[MACE-MPA-0 (machine-learned potential)] Cu₄Pd (I4/m, No. 87) (remark: without LO-TO splitting): highest Γ-point phonon frequency = 207 cm-1
[DFT-PBEsol] CuFr₅O₂Te (P4/mmm, No. 123) (remark: without LO-TO splitting): highest Γ-point phonon frequency = 603 cm-1
[DFT-PBEsol] Pd₂B (C2/m, No. 12), in the Ni₂B lattice (remark: without LO-TO splitting): highest Γ-point phonon frequency = 895 cm-1
[DFT-PBEsol] TiW2MoSi8 (Cmmm) (remark: without LO-TO splitting): highest Γ-point phonon frequency = 420 cm-1
[DFT-HSE06] ZnSb₂ (I4₁22, No. 98), in the CdSb₂ lattice (remark: without LO-TO splitting): highest Γ-point phonon frequency = 174 cm-1
[PET-MAD-S 1.6+D3(BJ) (machine-learned potential)] Mg₄RbSb₃ (P4/mmm, No. 123), P = 2 GPa (remark: without LO-TO splitting): highest Γ-point phonon frequency = 290 cm-1
[DFT-r2SCAN] Cd2OTe (P3m1), at 1 GPa (remark: without LO-TO splitting): highest Γ-point phonon frequency = 424 cm-1
[DFT-r2SCAN] Ga5Al3Sb4As4 (Amm2), -1.5% uniaxial strain along [100] (remark: without LO-TO splitting): highest Γ-point phonon frequency = 352 cm-1
[DFT-PBEsol] La₂Ge₂Se (R3̄m, No. 166), applied [0001]–[112̄0] shear of +2.25% (remark: without LO-TO splitting): highest Γ-point phonon frequency = 204 cm-1
[DFT-PBEsol] Ag3BiSe4 (P-43m) (remark: without LO-TO splitting): highest Γ-point phonon frequency = 174 cm-1
[DFT-r2SCAN] TiMgO₃ (C2/m, No. 12) (remark: without LO-TO splitting): highest Γ-point phonon frequency = 852 cm-1; vs expt.: TiMgO3 (R-3): highest zone-centre phonon 714 cm⁻¹ (powder, 293 K, Raman spectroscopy)
[GFN1-xTB (tight binding)] HgW₈ (I4/mmm, No. 139), uniaxial [001] strain of +3.6% (remark: without LO-TO splitting): highest Γ-point phonon frequency = 202 cm-1
[DFT-PBEsol] CdCN₂ (R3̄m, No. 166), +1.5% strain along [112̄0], no Poisson relaxation (remark: without LO-TO splitting): highest Γ-point phonon frequency = 2006 cm-1
[PET-OMAD-S+D3(BJ) (machine-learned potential)] GaAl4P5 (R3m) (remark: without LO-TO splitting): highest Γ-point phonon frequency = 479 cm-1
[DFT-PBEsol] AlCu₃ (P6₃/mmc, No. 194) (remark: without LO-TO splitting): highest Γ-point phonon frequency = 311 cm-1
[DFT-HSE06] Ga₂Cu₂Se₃S (C2, No. 5), P = 1 GPa (remark: without LO-TO splitting): highest Γ-point phonon frequency = 342 cm-1